Simulation summary

Formula & Space group & Case & Method & Remark & E$_{vac}$ − E$_{CBM}$ [eV] & expt. \\
\hline
MgO & - & slab model of the (110) surface, around 10 Å in thickness & DFT-r2SCAN & - & 2.15 & - \\
GaAlInSe$_{2}$S & - & two-dimensional structure & r2SCAN+rVV10 & doubtful & 3.75 & - \\
Al2TeSe & - & sheet & DFT-PBE & doubtful & 3.58 & - \\
beta-InSe & P6$_{3}$/mmc, #194 & two-dimensional structure, 1L & HSEsol & - & 4.16 & InSe (layered, R3m): electron affinity 4.45 eV (few layers) \\
rock-salt KCl & Fm-3m & (001) surface, 15.6 Å film & AM05 & doubtful & 2.53 & KCl (Fm-3m): electron affinity 0.38 eV (single crystal, additively coloured crystal with K colloids, 300-450 C, assuming metal work function 2.2 eV, electronic conductivity temperature dependence) \\
ZrS$_{2}$ & - & neutral Zr vacancy in a sheet, 36-atom host supercell & DFT-PBEsol & doubtful & 5.11 & - \\
NbGaO$_{4}$ & Cmmm, #65 & (010) slab, slab thickness = 10.0 Å & DFT-PBEsol & - & 5.55 & - \\
Ta$_{2}$O$_{5}$ & Pmmn, #59 & (010) slab, slab thickness = 19.5 Å & vdW-DF-C09 & - & 4.60 & Ta2O5 (phase not stated): electron affinity 3.3 eV \\